First-principles data

Calculations on In3Al2N4As (space group #160) (-1% biaxial strain in the (10-10) plane) with DFT-r2SCAN (remark: without LO-TO splitting) yield a top zone-centre optical mode of 743 cm-1.
With DFT-PBEsol, we obtain for Pb2GeSiSe8 (space group C2/m) (remark: without LO-TO splitting) a top zone-centre optical mode of 348 cm-1.
With DFT-PBEsol, we obtain for galena (PbS) (space group Fm-3m) (-1% biaxial strain in the (111) plane) (remark: without LO-TO splitting) a top zone-centre optical mode of 81 cm-1. Experimentally, unstrained PbS (Fm-3m) has a highest zone-centre phonon of 65 cm⁻¹ (at 300 K).
With DFT-PBEsol, we obtain for ScInAl2N4 (space group #166) (at 2.5 GPa) (remark: without LO-TO splitting) a top zone-centre optical mode of 728 cm-1.
With PET-OMat-S (machine-learned potential), we obtain for MgIn2GeN4 (space group #121) (remark: without LO-TO splitting) a top zone-centre optical mode of 650 cm-1.
With DFT-PBEsol, we obtain for HgCd4Se2Te3 (space group #160) (remark: without LO-TO splitting) a top zone-centre optical mode of 179 cm-1.
With DFT-HSE06, we obtain for 211 MAX phase Ta2AlC (+2.4% biaxial strain in the (10-10) plane) (remark: without LO-TO splitting) a top zone-centre optical mode of 700 cm-1.
With DFT-HSE06, we obtain for Ni2AuIn (space group #123) (remark: without LO-TO splitting) a top zone-centre optical mode of 219 cm-1.
With DFT-r2SCAN, we obtain for InAl4BP6 (space group #156) (remark: without LO-TO splitting) a top zone-centre optical mode of 726 cm-1.
With DFT-HSE06, we obtain for TaPd2Ni (space group #123) (remark: without LO-TO splitting) a top zone-centre optical mode of 224 cm-1.
Calculations on In2AlGaSe4 (space group P1) (+1.6% biaxial strain in the (001) plane, other dimensions held) with DFT-r2SCAN (remark: without LO-TO splitting) yield a top zone-centre optical mode of 376 cm-1.
Calculations on ZrTaB4 (space group #71) with PET-MAD-S 1.6 (machine-learned potential) (remark: without LO-TO splitting) yield a top zone-centre optical mode of 762 cm-1.